First-principles data

Calculations on the (110) surface of Sc4GaN5 (C2/m) (8.9 Å film) with PBEsol yield a calculated minimum vertical band gap of 0.940 eV.
With PBE0@PBE, we obtain for a two-dimensional crystal of PbF4 (I4/mmm, tetragonal) (layer count 3) a calculated minimum vertical band gap of 5.102 eV.
Calculations on a (001)-oriented surface of Na3HF2 (C2/m, monoclinic) (6.3 Å thick) with HSE06@PBE yield a calculated minimum vertical band gap of 5.273 eV.
In experiments on bulk Zn2SiO4 (willemite, R-3), the band gap is 5.4 eV. With LDA, we obtain for a (010)-oriented surface of Zn2SiO4 (Pbam, orthorhombic) (9.4 Å thick) a calculated minimum vertical band gap of 2.308 eV.
Calculations on a (11-20)-oriented surface of InNaS2 (R-3m, rhombohedral) (7.6 Å thick) with HSE06@PBE yield a calculated minimum vertical band gap of 3.282 eV.
With rev-vdW-DF2, we obtain for a two-dimensional crystal of PtSnSe4 (P2/m, monoclinic) (layer count 2) a calculated minimum vertical band gap of 0.936 eV.
Measurements on bulk InAgSe2 (chalcopyrite, I-42d) find a band gap of 1.24 eV (300 K). With LDA, we obtain for a (110)-oriented surface of chalcopyrite InAgSe2 (8.6 Å thick) a calculated minimum vertical band gap of 1.014 eV.
Experimentally, bulk SiO2 (P42/mnm) has an optical gap of 8.75 eV (single crystal, 290 K, optical absorption threshold). Calculations on a (110)-oriented surface of stishovite (SiO2) (14.8 Å thick) with HSE06@PBE yield a calculated minimum vertical band gap of 5.996 eV.
Experiment gives bulk GaCuTe2 (chalcopyrite, I-42d) a band gap of 1.2 eV (300 K). Calculations on a (110)-oriented surface of chalcopyrite GaCuTe2 (I-42d, tetragonal) (8.5 Å thick) with r2SCAN yield a calculated minimum vertical band gap of 1.367 eV.
Calculations on a (11-20)-oriented surface of ordered Ge0.25Si0.75 (R3m, rhombohedral) (3.9 Å slab, dangling bonds saturated with H) with HSE06@PBE yield a calculated minimum vertical band gap of 2.847 eV.
Experimentally, Ga3Te2Se (alloy, C2/m) has a band gap of 1.78 eV (nanostructure, room-temperature photoluminescence). With HSE06@PBE, we obtain for Ga3Te2Se (Cm, monoclinic) a calculated minimum vertical band gap of 1.192 eV.
With HSE06@PBE, we obtain for the (11-20) surface of HgZn2Te3 (P3m1) (6.6 Å film) a calculated minimum vertical band gap of 2.120 eV.
With PBE+D4, we obtain for H-LaBO3 (P21/m, monoclinic) a calculated minimum vertical band gap of 4.251 eV.
With r2SCAN, we obtain for thortveitite (Sc2Si2O7) (C2/m) a calculated minimum vertical band gap of 5.173 eV.
With PBE0@PBE, we obtain for a (11-20)-oriented surface of ordered Cd0.25Zn0.75S0.5Se0.5 (P3m1, trigonal) (10.0 Å thick) a calculated minimum vertical band gap of 3.313 eV.
In the lab, bulk HfSe2 (1T, P-3m1) shows a smallest direct gap of 2.02 eV (reflectivity). Calculations on a sheet of 1T-HfSe2 (P-3m1) (3 layers) with HSE06@PBE yield a calculated minimum vertical band gap of 2.346 eV.
Calculations on a (110)-oriented surface of thortveitite-type Mg2As2O7 (15.5 Å thick) with HSE06 (remark: doubtful: the cells may differ in a second way, such as a distortion that only some of them made, so their differences needn't come from the stated change) yield a calculated minimum vertical band gap of 4.953 eV.
When bulk MgO (cubic, Fm-3m) is measured, the band gap is 7.5 eV. Calculations on the (001) surface of MgO (Fm-3m) (10.4 Å film) with PBE yield a calculated minimum vertical band gap of 3.730 eV.
Experimentally, BN (hexagonal (layered), P63/mmc) has a smallest direct gap of 6.42 eV (film, 300 K, photocurrent excitation spectroscopy). With HSE06@PBE, we obtain for a (110)-oriented surface of BN (F-43m, cubic) (3.8 Å thick) a calculated minimum vertical band gap of 2.137 eV.
In experiments on ZnO (P63mc), the band gap is 3.2 eV (bulk). With HSE06, we obtain for rocksalt ZnO a calculated minimum vertical band gap of 3.861 eV.
Experiment gives SnO2 (P42/mnm) a band gap of 3.5 eV (n-type electrode). Calculations on a (100)-oriented surface of rutile SnO2 (4.8 Å thick) with PBEsol yield a calculated minimum vertical band gap of 1.919 eV.
With PBEsol, we obtain for W3S5Te (Cm, monoclinic) a calculated minimum vertical band gap of 1.214 eV.
With GLLB-SC, we obtain for ordered Cd0.5Zn0.5Se0.5Te0.5 (R3m, rhombohedral) a calculated minimum vertical band gap of 1.276 eV.
Calculations on Al2CS (R3m, rhombohedral) with rVV10 yield a calculated minimum vertical band gap of 1.853 eV.
With HSE06, we obtain for a (001)-oriented surface of pyrite FeS2 (Pa-3, cubic) (10.6 Å thick) (remark: doubtful) a calculated minimum vertical band gap of 2.114 eV.
With HSE06@PBE, we obtain for Si2GeN4 (P21/m, monoclinic) a calculated minimum vertical band gap of 5.139 eV.
With HSE06@PBE, we obtain for a (100)-oriented surface of CsCNO (Pnma, orthorhombic) (7.8 Å thick) a calculated minimum vertical band gap of 5.648 eV.
Calculations on a (110)-oriented surface of double perovskite InAgCs2F6 (9.6 Å thick) with HSE06@PBE yield a calculated minimum vertical band gap of 4.217 eV.
With PBE0@PBE, we obtain for a (100)-oriented surface of ordered Cd0.5Zn0.5Te (Pmn21, orthorhombic) (4.5 Å thick) a calculated minimum vertical band gap of 3.873 eV.
With HSEsol, we obtain for Sb2Se2Te (R-3m, rhombohedral) a calculated minimum vertical band gap of 0.357 eV.
Calculations on a (111)-oriented surface of antifluorite Li2Te (Fm-3m, cubic) (3.7 Å thick) with PBEsol yield a calculated minimum vertical band gap of 3.145 eV.
With r²SCAN0, we obtain for ordered Sc0.25In0.5Ga0.25N (R-3m, rhombohedral) a calculated minimum vertical band gap of 3.464 eV.